Crystal	Symmetry	System	Method	Calculated smallest direct gap [eV]	expt.
MgSnN2	P3m1	-	HSE03	0.431	MgSnN2 (alloy, Fm-3m): band gap 2.3 eV
Al$_{3}$PAsSb (11$\bar{2}$0)	P3m1	8.2 Å thick	HSE06+D3(BJ)	1.837	-